Computed values

WC run on FeSO4 (iron(II) sulfate) [#15] finished: largest spin moment on one atom = 3.496 μB [lab value: FeSO4 (orthorhombic, Cmcm): ordered moment 4.1 μB (for Fe, 4.2 K)]
GGA-PBEsol run on Y5Mo2O12 [C2/m], +3% uniaxial strain along [100] finished: largest spin moment on one atom = 0.315 μB, energy relative to the unstrained cell = 7.809 meV/atom, uniaxial stress, positive in tension = 6.686 GPa
r²SCAN+D3(BJ) run on Cl7FeTe [#1], under 4 GPa pressure finished: largest spin moment on one atom = 3.835 μB
r²SCAN run on Zn2V2O7 (zinc pyrovanadate) [#15] finished: largest spin moment on one atom = 0.000 μB
DD-r²SCANH run on Cl6MnNa2Zn [#146] finished: largest spin moment on one atom = 4.601 μB
WC run on AlCoMn2 [#216] finished: largest spin moment on one atom = 3.075 μB
HSEsol run on Ba6Ni5O15 [#155] finished: largest spin moment on one atom = 1.685 μB
r²SCAN run on defect chalcopyrite manganese gallium selenide, -0.5% [001] uniaxial strain finished: largest spin moment on one atom = 4.383 μB, median energy of the optical transitions = 5.434 eV, energy relative to the unstrained cell = 0.064 meV/atom, uniaxial stress, positive in tension = -0.165 GPa [lab value: unstrained MnGa2Se4 (I-4): ordered moment 4.8 μB (for Mn, neutron powder diffraction at 4.2 and 3 K)]